Computed values

Within DFT-r2SCAN, IrPtNi2Si2 [P4mm] (remark: without LO-TO splitting) is found to have a highest zone-center phonon frequency of 455 cm-1.
N₄ScZr₃ [Pm3̄m, #221] was studied in DFT-PBEsol, where its density equals 6.691 g/cm³, its mean distance to the nearest neighbour equals 2.265 Å, its lattice constant a equals 4.530 Å and its mean distance from the Zr site to its 6 nearest neighbours equals 2.265 Å.
Within r2SCANh, CdSnTe₄Zn₂ [I4̄, #82] (+1.5% strain applied along the [001] axis) is found to have a volume of 34.1 Å³/atom.
CdLiNaSnTe₄ [I4̄, #82] was studied in DFT-PBEsol (remark: doubtful), where its mean electron effective mass equals 0.22 m_e.
Within DFT-r2SCAN, AsF₅ORb₂ [I4mm, #107] ((110) biaxial strain, ε = +0.5%) is found to have a lattice constant a of 5.904 Å, a lattice constant c of 9.037 Å, a density of 3.762 g/cm³, a mean distance to the nearest neighbour of 2.037 Å, a shortest distance from Rb to its first shell of neighbours of 2.993 Å and a longest distance from Rb to its first shell of neighbours of 3.171 Å.
L12 CrPt3 [Pm-3m] (+2.25% biaxial strain in the (110) plane, other dimensions held) was studied in PBEsol+DMFT, where its largest lasting moment of a d shell in the paramagnet equals 3.758 μB and its largest instantaneous moment of a d shell equals 3.951 μB.
Al₂As₃B₂Sb [Cm, #8] was studied in DFT-r2SCAN, where its mean distance from the Sb site to its 2 nearest neighbours equals 2.316 Å.
Within SG4, CdO₁₀Ti₄Zn [Amm2, #38] is found to have a hole mass (harmonic mean over directions) of 1.931 m_e.
Within DFT-PBEsol, SnTiZr₂ [P4/mmm, #123] is found to have a bulk modulus of 110 GPa.
HfPtZn2 [Fm-3m] was studied in SOGGA, where its density of states within about 0.2 eV of the Fermi level equals 0.367 states/eV per atom and its mean Fermi velocity equals 4.122 10⁵ m/s.
cubic BaO₃Sn was studied in SevenNet-l3i5 (machine-learned potential), where its highest zone-centre vibration of the computed cell equals 687.8 cm⁻¹.
Within DFT-r2SCAN, TaRh2Ni [P4/mmm] is found to have a volume of 13.7 Å³/atom.
Within DFT-r2SCAN, η-N₂Ti₃ (external pressure of 5 GPa) is found to have a density of states within about 0.2 eV of the Fermi level of 0.395 states/eV per atom.
Cd₂Cs₂Po₂S [C2/m, #12] (+3% strain applied along the [001] axis) was studied in DFT-HSE06, where its lattice constant a equals 15.05 Å, its lattice constant b equals 4.761 Å, its lattice constant c equals 9.482 Å, its density equals 5.467 g/cm³, its mean distance to the nearest neighbour equals 2.909 Å and its shortest distance from Cs to its first shell of neighbours equals 3.456 Å.
SrBi2HfO6 [R3] (at 4 GPa) was studied in DFT-PBEsol, where its lowest optical phonon at the zone centre (negative if imaginary) equals 88.60 cm⁻¹, its mean electronic relative permittivity equals 5.765, its long-wavelength refractive index (mean over directions) equals 2.401 and its birefringence (extraordinary less ordinary index) equals -0.092.
Within DFT-r2SCAN, α-Si₂Sr is found to have a bulk modulus of 64 GPa. As measured, Si2Sr (P4332) has a bulk modulus of 50.3 GPa (Si2Sr type).
Ag₂MgS₄Sn [I4̄, #82] was studied in DFT (LDA), where its mean electron effective mass equals 0.13 m_e.
MoPt₂ [Immm, #71] (-1.5% strain applied along the [100] axis) was studied in BEEF-vdW, where its volume equals 15.5 Å³/atom. As measured, unstrained MoPt2 (Immm) has a volume of 14.77 Å³/atom (diffraction).
Within DFT-r2SCAN, Cd₃HgSe₄ [P4̄3m, #215] is found to have a mean lattice thermal conductivity at 300 K of 2.075 W/(m K) and a mean lattice thermal conductivity at 300 K with a single isotope of each element of 2.093 W/(m K).
HIN₂Sr₄ [R3̄m, #166] was studied in HLE16, where its mean electronic relative permittivity equals 4.473, its long-wavelength refractive index (mean over directions) equals 2.115 and its birefringence (extraordinary less ordinary index) equals -0.084.
CdCoS₂ [P4̄m2, #115] was studied in DFT-HSE06 (remark: not the ground state; doubtful: it includes the strain energy of another functional's geometry), where its formation energy equals -0.54 eV/atom.
LaS₄Sc₃ [Pm3̄m, #221] ((001) biaxial strain, ε = +0.75%) was studied in DFT-PBEsol, where its volume equals 19.7 Å³/atom.
Within PBEsol+DMFT, As₂Mn₂Sr [P3̄m1, #164] (keeping the SrMn₂P₂ lattice) is found to have a largest lasting moment of a d shell in the paramagnet of 2.238 μB and a largest instantaneous moment of a d shell of 2.807 μB.
wurtzite CSi (applied [11̄00]–[112̄0] shear of +4.5%) was studied in r2SCAN+D4 (remark: without LO-TO splitting), where its highest zone-center phonon frequency equals 853 cm-1. As measured, unstrained CSi (3-layer polytype, F-43m) has a highest zone-centre phonon of 795 cm⁻¹ (Raman).
Within PET-MAD-S 1.6 (machine-learned potential), Zn2Ge2P3Sb [C2] (-1.2% uniaxial strain along [010]) (remark: without LO-TO splitting) is found to have a highest zone-center phonon frequency of 359 cm-1.
Within PET-OMAD-S (machine-learned potential), PdS [P4₂/mmc, #131] is found to have a volume of 18.3 Å³/atom. In the lab, PdS (P42/m) shows a volume of 17.07 Å³/atom (diffraction).
Within DFT-PBEsol, As₂Ni₂O₇ [C2/m, #12] (external pressure of 15 GPa) is found to have a net magnetic moment of 0.36 μB/atom.
Within DFT-HSE06, O₂SnZn [P6₃mc, #186] is found to have a calculated smallest direct gap of 1.875 eV.
Within DFT-r2SCAN, AgCdCsTe₂ [I4̄m2, #119] is found to have a volume of 34.4 Å³/atom.
AsCaK [P4/nmm, #129] was studied in DFT-r2SCAN, where its formation energy equals -1.04 eV/atom.
Hg₄S₂SeTe [Cm, #8] was studied in DFT-PBEsol, where its density of states within about 0.2 eV of the Fermi level equals 0.291 states/eV per atom.
HgMgS₄Zn₂ [P4̄m2, #115] was studied in HISS (remark: without LO-TO splitting), where its highest zone-center phonon frequency equals 394 cm-1.